Task: estimate the rev-vdW-DF2 result for WPtTe4 in Cm.
Answer: density 9.396 g/cm^3, average nearest-neighbour interatomic distance 2.687 angstrom, cell parameter a 13.06 angstrom, lattice parameter b 3.774 angstrom, unit-cell parameter c 6.381 angstrom and conventional unit cell angle β 91.08 degrees

Task: estimate the PBE result for rhombohedral Zr3Si3N8 in R3 (-0.8% uniaxial strain parallel to [0001]).
Answer: strain energy E_s 0.771 meV per atom and longitudinal stress in uniaxial tension (+) or compression (−) -2.456 GPa

Q: What does PBE give for tetragonal WSnO4 in P4/mmm?
A: The bulk modulus K is 217 GPa.
In experiments on WSnO4 (Pnna), the bulk modulus is 73.6 GPa (synchrotron powder XRD in a diamond-anvil cell).

Task: estimate the PBEsol result for cubic LaAlO3 in Pm-3m (+1.6% biaxial strain in the (001) plane).
Answer: effective mass of electrons 0.51 m_0

Q: What does EAM (force field) give for orthorhombic ordered W0.5Mo0.5 in Cmmm ((010) biaxial strain, ε = +2%)?
A: The volume is 16.2 Å³ per atom.

Q: What does PBE+D3(BJ) give for trigonal ordered In0.625Ga0.375Se0.75S0.25 in P3m1 (+0.8% uniaxial strain parallel to [0001])?
A: The cell parameter a is 3.887 angstrom, the unit-cell parameter c is 32.95 angstrom, the density is 5.088 g/cm^3, the average nearest-neighbour interatomic distance is 2.555 angstrom, the shortest Ga–neighbor distance in the first coordination shell is 2.453 angstrom and the longest Ga bond length in the first coordination shell is 2.626 angstrom.

Q: What does r2SCAN give for MnTaC2 in Amm2 (on the lattice of MnVC2)?
A: The calculated energy gap is 0.00 eV.

Task: estimate the PBEsol result for tetragonal V2MoS6 in P42/mnm (under 15 GPa).
Answer: volume 15.5 Å³ per atom

Task: estimate the PET-OMAD-S (machine-learned potential) result for HfSiS in P4/nmm (remark: doubtful: it includes the strain energy of another functional's geometry).
Answer: ΔE_f -1.27 eV/atom

Q: What does PBEsol give for hexagonal ZnS in P63mc ((0001) biaxial strain, ε = -2%)?
A: The volume is 18.7 Å³ per atom.
As measured, unstrained ZnS (16-layer polytype, P63mc) has a volume of 19.78 Å³/atom (diffraction).

Q: What does PBEsol give for orthorhombic In3P2As in Pmm2?
A: The ΔE_f is -0.19 eV/atom.

Q: What does PBEsol give for Ga2BP3 in Imm2 (+1.5% biaxial strain in the (001) plane)?
A: The calculated minimum direct band gap is 1.032 eV.